First-principles data

Si$_2$GeC (P$\bar{4}$m2) by GFN1-xTB (tight binding) → V/N 16 Å3/atom
Tl6NbAsSe8 (P-43m) by optB86b-vdW → V/N 30 Å3/atom
Li$_4$Mg (C2/m) by SevenNet-0 (machine-learned potential) → V/N 20 Å3/atom
HgZrS$_3$ (R$\bar{3}$c) by PBEsol → V/N 22 Å3/atom
In$_3$AlPSb$_3$ (Amm2) by PBEsol → V/N 31 Å3/atom
ordered Al$_{0.25}$In$_{0.75}$As (P$\bar{4}$3m) by PBEsol → V/N 27 Å3/atom
Zn2TeSe (P-4m2) by Stillinger-Weber (force field) → V/N 26 Å3/atom
Te (Pm$\bar{3}$m) by PBE → V/N 33 Å3/atom [experiment: Te (P3121): volume = 34.00 Å³/atom (diffraction)]
SnBiSbTe$_4$ (R3m) by optB88-vdW → V/N 35 Å3/atom
sudburyite (PdSb) (P63/mmc) by PET-MAD-S 1.6 (machine-learned potential) → V/N 21 Å3/atom [experiment: volume = 20.10 Å³/atom (diffraction)]
Sc3B5As8 (Pm) by PBEsol → V/N 16 Å3/atom
Li$_2$CaSiO$_4$ (I$\bar{4}$2m) by PBEsol → V/N 10 Å3/atom [experiment: volume = 10.33 Å³/atom (diffraction)]